1. cubic perovskite BaVO₃: DFT (PBEsol) (remark: doubtful) total magnetic moment per atom 0.1 Bohr magnetons per atom
2. ordered Sr₀.₅Ca₀.₅Cu₂O₃ [P2₁/m]: SevenNet-l3i5 (machine-learned potential) isotropic shear modulus μ (Hill approximation) 22.17 GPa, Hill Young's modulus E_H 58.23 GPa, Poisson's ratio (Hill) 0.313, longitudinal wave velocity of the polycrystalline aggregate 4.146 km/s, v_t (polycrystal) 2.162 km/s, Debye temperature (elastic) 299.2 K
3. ordered IrAl₀.₅In₀.₅O₄ [P1̄]: PET-OMat-S (machine-learned potential) mean atomic volume 11 Å³ per atom
4. C₁₆H₂₀S₂ [P1̄]: r2SCAN+D3(BJ) mean atomic volume 9 Å³ per atom
5. Hf₂Zr₆ON [Fm3̄m], +0.5% [110] uniaxial strain: TM calculated E_gap 0.0 eV
6. Ta5Cr3 [P4/mmm], on the lattice of Ta5Mo3: r2SCAN meta-GGA average nearest-neighbor distance ⟨d_NN⟩ 2.739 Å, average nearest-neighbor distance at the 8-coordinate Cr site 2.751 Å
7. SnGe3Si6 [I-4m2]: r2SCAN meta-GGA CBM effective mass 0.27 m₀
8. Fe3Co3Pt2 [Fmmm], -2.25% biaxial strain in the (010) plane: SevenNet-l3i5 (machine-learned potential) mean atomic volume 12 Å³ per atom
9. TiAlO₃ [R3̄], +1.5% biaxial strain parallel to (0001), zero out-of-plane strain: mBEEF D(E) averaged from about 0.2 eV below to about 0.2 eV above E_F 0.406 states/eV per atom, spin polarisation near the Fermi level 100 %, highest spin moment of any atom 0.925 μB
10. AgIn [Pm3̄m]: PET-MAD-S 1.6 (machine-learned potential) formation energy 0.1 eV atom⁻¹
11. USbTe [P4/nmm]: r2SCAN meta-GGA bulk elastic modulus 63 GPa
12. Al₂Si₄S₁₁ [P1̄]: rev-vdW-DF2 hole conductivity effective mass (directional harmonic mean) 1.784 m₀
13. CoMo₂Ru₃ [P6̄m2]: TASK D(E) averaged from about 0.2 eV below to about 0.2 eV above E_F 0.854 states/eV per atom, spin polarisation near the Fermi level -20.33 %, highest spin moment of any atom 2.036 μB
14. Ca₂LiGa₃Al₄ [P4̄m2]: DFT (PBEsol) D(E) averaged from about 0.2 eV below to about 0.2 eV above E_F 0.229 states/eV per atom, isotropic shear modulus μ (Hill approximation) 39.85 GPa, Hill Young's modulus E_H 96.98 GPa, elastic tensor component C11 99.71 GPa, elastic tensor component C12 35.76 GPa, elastic tensor component C13 29.39 GPa
15. MgZn₂O₃ [P3m1], -1.2% [112̄0] uniaxial strain: DSH calculated E_gap 4.4 eV [observed: MgZn2O3 (alloy, P63mc): band gap = 3.99 eV (film, optical transmission)]
16. Cu₂NbVO₆ [R3], -4.5% [0001] uniaxial strain: EV93 CBM effective mass 2.51 m₀